trigonal Pt₂SnS₆ (P3̄m1, #164)
functional: PBE+D3(BJ)
energy of formation: -0.49 eV per atom

monoclinic Ni₂GeSi (P2₁/m, #11), ε_[100] = -2.4%, uniaxial
functional: DFT (PBE)
density of states within about 0.2 eV of the Fermi level: 0.289 states/eV per atom

GeBiSbS₄, two-dimensional structure, biaxial in-plane strain ε = +0.8%
functional: PET-OMAD-S (machine-learned potential)
energy relative to the unstrained cell: 0.796 meV/atom
mean in-plane stress, positive in tension: 0.881 N/m

rhombohedral NiCo₃Si₈ (R3̄m, #166), -1% isotropic strain within the (0001) plane
functional: DFT (PBEsol)
calculated band gap: 0.00 eV

Al5P3As2 (R3m), +1.5% biaxial strain in the (0001) plane
functional: DFT (PBEsol)
strain normal to the (0001) plane: -0.807 %

tetragonal InSe (I4/mcm, #140)
functional: DFT (PBE)
density: 5.539 g/cm³
mean distance to the nearest neighbour: 2.846 Å
lattice constant a: 8.218 Å
lattice constant c: 6.882 Å
mean distance from the Se site to its 2 nearest neighbours: 2.648 Å
experimental value: InSe (phase not stated): density 5.55 g/cm³

hexagonal Ti (P6/mmm, #191), +1.6% isotropic strain within the (112̄0) plane
functional: r2SCAN meta-GGA
lowest optical phonon at the zone centre (negative if imaginary): 136.6 cm⁻¹

rock-salt CdS
functional: DFT (PBEsol)
longitudinal speed of sound in a polycrystal: 4.715 km/s
transverse speed of sound in a polycrystal: 2.500 km/s
elastic Debye temperature: 307.8 K
experimental value: CdS (P63mc): longitudinal speed of sound 4.5 km/s (single crystal, 300 K, piezoelectrically active mode), transverse speed of sound 1.8 km/s (300 K); CdS (wurtzite, P63mc): Debye temperature 215 K (calorimetric, low-temperature limit)

monoclinic GeSi₃O₈ (C2, #5)
functional: optB88-vdW
volume: 13.9 Å³ per atom

PbFCl-type ZrOS
functional: HSE06 hybrid DFT
calculated smallest direct gap: 1.548 eV

In₂ZnS₄, two-dimensional structure, biaxial in-plane strain ε = -2.4%
functional: DFT (PBE)
mean distance to the nearest neighbour: 2.413 Å
height between the outermost atoms: 9.938 Å
shortest distance from Zn to its first shell of neighbours: 2.233 Å
longest distance from Zn to its first shell of neighbours: 2.233 Å

rhombohedral Ba₁₀N₅ClBr₄ (R3̄m, #166), ε_[112̄0] = +1.5%, uniaxial
functional: DFT (PBEsol)
volume: 28.6 Å³ per atom

Sb₂SeTe₂, two-dimensional structure, +2% uniaxial strain along the shortest lattice vector
functional: HSE06@PBE
calculated band gap: 0.92 eV

monoclinic Zn₂Si₂S₃Te₃ (C2/m, #12)
functional: rev-vdW-DF2
volume: 21.9 Å³ per atom

orthorhombic Pt₂GeSi (Pmc2₁, #26), ε_[010] = -1.5%, uniaxial
functional: DFT-LDA
volume: 15.1 Å³ per atom

rhombohedral GaBP₂ (R3m, #160)
functional: SevenNet-0 (machine-learned potential)
remark: without LO-TO splitting
top optical phonon: 595 cm⁻¹

cubic TaBaO₃ (Pm3̄m, #221)
functional: r2SCAN meta-GGA
volume: 13.7 Å³ per atom

trigonal Al₈Te₂Se₃S₃ (P3m1, #156)
functional: revPBE+D3(BJ)
volume: 23.9 Å³ per atom

rock-salt TiN (Fm3̄m, #225), ε_[110] = -0.5%, uniaxial
functional: DFT (PBE)
volume: 9.6 Å³ per atom
experimental value: unstrained TiN (Fm-3m): volume 9.51 Å³/atom (diffraction)

RuIrNiAl (R3m)
functional: SevenNet-l3i5 (machine-learned potential)
volume: 13.4 Å³ per atom

monoclinic Ga₅AlP₆ (Cm, #8), +1% isotropic strain within the (100) plane
functional: DFT (PBE)
calculated band gap: 1.47 eV

hexagonal Sn₆Co₆Mg (P6/mmm, #191)
functional: PET-OMat-S (machine-learned potential)
energy of formation: -0.04 eV per atom

monoclinic SnSi₅C₆ (Cm, #8)
functional: SevenNet-l3i5 (machine-learned potential)
lowest optical phonon at the zone centre (negative if imaginary): 173.4 cm⁻¹

KLaTi2O6 (P4/mmm), +1.5% biaxial strain in the (100) plane
functional: DFT-LDA
calculated smallest direct gap: 1.960 eV